DFT results

Compound  Space group  Case  Method  Result  observed
Cs4Mg2Cd2Sb3P  Fmm2  at p = 1.5 GPa  HSE06 hybrid DFT  calculated smallest direct gap 0.976 eV  -
Ag3P11  Cm  -4.5% biaxial strain parallel to (001)  PBE0  calculated smallest direct gap 2.432 eV  -
RuIn3  P42/mnm  +3% biaxial strain parallel to (110), zero out-of-plane strain  CAM-B3LYP  calculated smallest direct gap 3.163 eV  -
Li2MgSiS4  I-4  -  HSE06 hybrid DFT  calculated smallest direct gap 4.725 eV  -
Cd3HgS4  Pmm2  -  HSE06 hybrid DFT  calculated smallest direct gap 1.641 eV  -
LiCd2InSe4  I-42m  -  HSE12s  calculated smallest direct gap 2.225 eV  -
FrNa2Ag3Sb2  R-3m  -  DD-PBE0  calculated smallest direct gap 0.765 eV  -
SiO2  I-42d  at 6 GPa  DFT (PBEsol)  calculated smallest direct gap 6.434 eV  SiO2 (P42/mnm) at ambient pressure: optical gap 8.75 eV (single crystal, 290 K, optical absorption threshold)
CaMn2O8  P-3m1  -  DFT (PBEsol)  calculated smallest direct gap 1.739 eV  -
Sr2MgO2I2  C2/m  -  DFT (PBEsol)  calculated smallest direct gap 3.405 eV  -
C2N4O4S3  C2/c  -3% biaxial strain parallel to (001)  DFT-LDA  calculated smallest direct gap 1.734 eV  -
Ba2HfOS3  Immm  -1% biaxial strain parallel to (001)  SCAN0  calculated smallest direct gap 3.451 eV  -
SrAg2S2  C2/c  -  B1WC  calculated smallest direct gap 1.822 eV  -
magnesium boronitride (Mg3BN3)  P4/mmm  +1.5% biaxial strain parallel to (100), zero out-of-plane strain  HSE06 hybrid DFT  calculated smallest direct gap 1.543 eV; energy relative to the unstrained cell 4.788 meV/atom; mean in-plane stress, positive in tension 4.940 GPa  -
Li3ClI2  Imm2  -  TPSS  calculated smallest direct gap 4.578 eV  -
SrCu2O2  I41/amd  +1% biaxial strain in the (110) plane  GW (G0W0 from r2SCAN)  calculated smallest direct gap 2.452 eV  unstrained SrCu2O2 (I41/amd): band gap 3.3 eV (298 K)
ilmenite-type ZnGeO3  R-3  +4.5% shear strain between [1-100] and [0001]  HSE06 hybrid DFT  calculated smallest direct gap 4.596 eV; energy relative to the unstrained cell 2.015 meV/atom; shear stress 1.421 GPa  -
Rb3KCu2Sb2  Pm  -1.2% strain applied along the [100] axis  DD-RSH-CAM  calculated smallest direct gap 2.072 eV  -
BaSn2O3  C2/c  -  DD-RSH-CAM  calculated smallest direct gap 2.612 eV  -
CsRbH2  P4/mmm  +2.4% biaxial strain parallel to (110), zero out-of-plane strain  GW (G0W0 from PBE)  calculated smallest direct gap 4.832 eV  -
Rb2ZnH4  I4/mmm  -  BEEF-vdW  calculated smallest direct gap 2.398 eV  -
SrSb4O6Br2  I4/mmm  -1.5% biaxial strain parallel to (001)  HSE06+D3  calculated smallest direct gap 1.734 eV; energy relative to the unstrained cell 5.241 meV/atom; mean in-plane stress, positive in tension -3.097 GPa  -
C8H10N2  P21/c  -  HSE06+D3(BJ)  calculated smallest direct gap 7.847 eV; hole mass (harmonic mean over directions) 1.696 m_e  -
SbGaO3  Cm  -  LDA (VWN)  calculated smallest direct gap 3.107 eV  -